NiCo2Rb3F9 (#166) / r2SCAN / net spin moment 0.53 μB/atom
Mn2NaK2O4 (#70) / r2SCAN / largest on-site spin moment 4.100 Bohr magnetons
PtTaTe4 (#12), under 4 GPa pressure / LDA / volume 24.3 Å^3/atom
Al2Au (Fm-3m), on the lattice of Al2Cu / PBE / DOS within ~0.2 eV of E_F 0.284 states/eV per atom / Fermi-surface average of v_F 10.97 10⁵ m/s / isotropic shear modulus μ (Hill approximation) 44.38 GPa / VRH Young's modulus 123.5 GPa / elastic modulus C11 232.3 GPa / elastic modulus C12 168.3 GPa
NiSbTe4 (#10), uniaxial [100] strain of +0.8% / PBE+D3(BJ) / DOS within ~0.2 eV of E_F 0.596 states/eV per atom
TiZrBa2O6 (#38), (001) biaxial strain, ε = -1.5% / GLLB-SC / theoretical smallest direct gap 5.388 eV
Mn6SnGeC2 (P4/mmm), -4.5% biaxial strain in the (001) plane / PET-OMat-S (machine-learned potential) / strain-induced change in total energy 62.02 meV per atom / half-trace of the in-plane stress tensor (compression negative) -22.32 GPa
tetragonal perovskite SRO (#140) / PBE / DOS within ~0.2 eV of E_F 0.437 states/eV per atom / DOS spin polarization near E_F -36.00 % / largest on-site spin moment 1.315 Bohr magnetons / relative total energy (C2/m phase taken as zero) -17.15 meV per atom; vs experiment: SrRuO3 (Pnma): ordered moment = 1.4 μB (for Ru, neutron powder diffraction)